Simulation summary

formula & space group & theory & result & measured \\
\hline
(0 1 0)-oriented copper aluminium ditelluride surface & No. 26 & HSE06, with the vacuum from r2SCAN+rVV10 & ionisation potential at the HSE06 level 5.07 eV; HSE06 electron affinity 3.33 eV & - \\
beryllium-doped GaAs containing 25 mol% AlAs, with a dopant concentration of 10^18.6 cm⁻³, after growth in 10^−1 bar of hydrogen at 850 °C and anion share 0.65 followed by annealing at 400 °C & - & HSE (33% exact exchange) with Kumagai-Oba correction & EA − EV 0.0308 eV & - \\
Ca2PI & No. 166 & r2SCAN+rVV10 & crystal density 3.38 g/cm^3; energy relative to competing phases -67 meV per atom; cohesive energy per atom 4.00 eV atom⁻¹ & - \\
Sn3La7C2 & No. 139 & DFT-r2SCAN & crystal density 6.19 g/cm^3; energy relative to competing phases 10 meV per atom; cohesive energy per atom 5.04 eV atom⁻¹; DOS(EF) 0.51 per eV per atom & - \\
Rh-on-Rh(100) growth (substrate temperature 490 K, deposition rate 0.03 ML/s) & - & VASP (PBE) & activation energy for terrace diffusion 0.800 eV; step-down diffusion barrier 1.03 eV; log₁₀ of the island density N in cm⁻² 12.54; exposed seed area fraction after 1 ML of deposition 31.1 %; atoms exchanged into the seed 0.0 % & - \\
RhRu2La2 & No. 64 & r2SCAN+rVV10 & crystal density 8.96 g/cm^3; energy relative to competing phases 118 meV per atom; cohesive energy per atom 5.82 eV atom⁻¹; DOS(EF) 0.82 per eV per atom & - \\
rubidium metazirconate & No. 63 & DFT-r2SCAN & formation enthalpy -2.7 eV atom⁻¹ & - \\
defect configuration 244829 of polar orthorhombic HfO2 in charge state −2, formed by introducing 1 lanthanum, 1 oxygen and 1 tantalum atoms and removing 2 hafnium & - & our DFT code (PBEsol) & ΔE vs. initial structure 0.47 eV & - \\
ZnTe doped to 10^19.42 cm⁻³ with phosphorus and grown at 1000 °C with the anion chemical potential a fraction 0.45 of the way from the anion-poor to the anion-rich limit & - & HSE (33% exact exchange) defect and phase energies in mass action & dopant supersaturation 0.0364 eV & - \\
MoS2 doped to 10^20.55 cm⁻³ with niobium and grown at 1100 °C with the anion chemical potential a fraction 0.8 of the way from the anion-poor to the anion-rich limit & - & HSE06 defect energies with mass action & log10 of the hole concentration in cm⁻³ 20.55; dopant supersaturation -0.0650 eV & - \\
Cu3GeS3Cl & No. 160 & DFT-r2SCAN & magnetic moment per atom 0.0 μ_B/atom & - \\
yttrium oxide chloride & No. 166 & r2SCAN+D4 & volume 19 Å3/atom & YOCl (P4/nmm): volume 16.75 Å³/atom (diffraction) \\
azetidino(isopropylamino)methylsilane at a temperature of 150 °C & - & our DFT code (PBE-D3) & transition-state energy on oxide -0.13 eV; oxide-surface reaction energy -0.61 eV; decimal logarithm of the selectivity in favour of oxide 7.80; log10(coated area/total area) for the slower surface -7.17 & - \\
NV⁻ center with Ge at the cap site in 3C-SiC containing 1.8% ¹³C and 1.8% ²⁹Si under (+1, +1, 0)% strain & - & r2SCAN broken-symmetry total energies & ES − ET 0.17 eV & - \\
(1 1 0)-oriented ZnBa2N2 surface & No. 139 & HSE06, with the vacuum from r2SCAN+rVV10 & ionisation potential at the HSE06 level 3.21 eV; HSE06 electron affinity 1.97 eV & - \\
SnTiY2O7 & No. 74 & DFT-r2SCAN & volume 12 Å3/atom & - \\